DFT results

| compound | symmetry | case | functional | mean atomic volume [A^3/atom] | expt. |
|---|---|---|---|---|---|
| NiFe | R-3m, No. 166 | - | PBEsol | 10.8 | NiFe (P4/mmm): volume 11.49 Å³/atom (diffraction) |
| Hf3ZrO8 | P1 | P1 order with 41% unlike pairs | MACE-MPA-0 (machine-learned potential) | 11.9 | - |
| InGaSc2N4 | P3m1, No. 156 | - | PET-OMAD-S (machine-learned potential) | 13.8 | - |
| rock-salt HfC | - | - | SevenNet-l3i5 (machine-learned potential) | 12.6 | - |
| Fe3Co2Pt | P-3m1 | - | rSCAN | 12.4 | - |
| Ge2SbGaTe5 | P3m1, No. 156 | - | LDA | 26.9 | - |
| Cs3BrI2 | P4/mmm, No. 123 | - | PBE | 48.1 | - |
| NaPSeTe | P3m1 | at 4.5 GPa | PBE+D3 | 28.1 | - |
| VMoO5 | Amm2, No. 38 | - | PET-OMat-S (machine-learned potential) | 13.0 | VMoO5 (P4/n): volume 13.30 Å³/atom (diffraction) |
| InGaN2 | R3m, No. 160 | [0001] axis strained uniaxially by +1% | PET-OMat-S (machine-learned potential) | 14.0 | - |
| YScAl2O6 | P-3m1, No. 164 | -0.5% (10-10) biaxial strain | PBE | 11.2 | - |
| PdZn3 | P-6m2, No. 187 | - | PBEsol | 14.2 | - |
| WTiO4 | I-4m2, No. 119 | - | LDA | 10.5 | - |
| MgCdZnSe3 | P3m1, No. 156 | - | PBEsol | 20.4 | - |
| Pb4S3Se | Cmmm | +1.5% biaxial strain in the (001) plane | PET-OMat-S (machine-learned potential) | 28.3 | - |
| ZnAsS | Pnma, No. 62 | - | PET-OMat-S (machine-learned potential) | 22.7 | - |
| LiAgS | F-43m, No. 216 | - | MACE-MPA-0 (machine-learned potential) | 18.4 | - |
| InPS4 | I-4, No. 82 | - | LDA | 22.6 | volume 23.87 Å³/atom (diffraction) |
| TaNb3VN5 | Cm, No. 8 | -1.2% (001) biaxial strain | PBEsol | 10.1 | - |
| RbPb2I5 | I4/mcm, No. 140 | at a pressure of 2 GPa | PBEsol | 34.5 | - |
| In5P2Sb3 | R3m, No. 160 | -1.5% (11-20) biaxial strain | PBEsol | 30.2 | - |
| HfNbSi2C4 | P3m1 | -0.75% uniaxial strain along [0001] | PET-MAD-S 1.6 (machine-learned potential) | 12.7 | - |
| BaZrS3 | P6_3/mmc, No. 194 | - | PBE | 25.9 | - |
| orthorhombic TiNiSi | Pnma | at 9 GPa | PET-MAD-S 1.6 (machine-learned potential) | 12.4 | TiNiSi (Pnma) at ambient pressure: volume 13.19 Å³/atom (diffraction) |
| Na3PS4 | P-42_1c, No. 114 | at a pressure of 6 GPa | LDA | 17.1 | Na3PS4 (P-421c) at ambient pressure: volume 21.44 Å³/atom (300 K, diffraction) |
| Hf5Te4 | I4/m, No. 87 | - | MACE-MPA-0 (machine-learned potential) | 24.6 | - |
| Sr2HfZrO6 | C2/m, No. 12 | - | PBEsol | 13.6 | - |
| WMoO6 | Pmma, No. 51 | Pmma configuration, 33% heteroatomic pairs | vdW-DF2 | 14.9 | - |
| EuAuAl | Pnma, No. 62 | - | PBE+U | 23.4 | - |
| FeCo2Ni4 | R-3m, No. 166 | - | PET-OMat-S (machine-learned potential) | 10.9 | - |
| Cr2Tl | I4/mmm, No. 139 | [001] axis strained uniaxially by +1.5% | SevenNet-0 (machine-learned potential) | 16.3 | - |
| Co2HfGa2 | I4/mmm | - | MACE-MPA-0 (machine-learned potential) | 14.7 | - |